Compound; Space group; System; Method; Calculated E_gap [eV]; lab value
LiNbO3-type ZnGeO3; R3c; +1.8% shear strain between [1-100] and [11-20]; HSE12s; 4.1; -
ScLiSSe; R3m, No. 160; -; r2SCAN; 1.8; -
MgTe; Fm-3m; -; B1WC; 1.3; MgTe (phase not stated): band gap 3.6 eV
SrCaF4 (strontium calcium fluoride); P4/mmm, No. 123; -; DD-PBE0; 12.2; -
InCuSn; F-43m; -; WC; 0.0; -
TlNbOBr4; C2; at 2 GPa; RS-DDH; 1.8; -
BaAu2P4 (barium gold phosphide); Fddd, No. 70; -; HISS; 0.8; -
Cs2RbKCl4 (cesium rubidium potassium chloride); P2/m, No. 10; -; HSE06; 6.2; -
3R-MoSe2; -; -; DD-RSH-CAM; 1.5; MoSe2 (3-layer polytype, R3m): optical gap 1.51 eV (nanostructure, 2 layers, photoluminescence)
LiTiRhPb intermetallic; F-43m, No. 216; +0.5% axial strain in the [001] direction; HSE06; 1.4; -
HfNbSi2C4; P3m1, No. 156; (0001) in-plane biaxial strain of -2.25%; mBEEF; 0.0; -
AlB2N3; I-4m2, No. 119; +1% (001) biaxial strain, out-of-plane dimension fixed; HSE06; 4.6; -
W2PtPd3 intermetallic; Pmm2, No. 25; -; HSE12s; 0.0; -
L12 Pt3Sn; Pm-3m; +1% biaxial strain in the (111) plane, other dimensions held; HSE06; 0.0; -
SiGe5N8; Cc, No. 9; -; DD-PBE0; 4.7; -
HgCd4SSe4; R3m; -; HSE12s; 1.0; -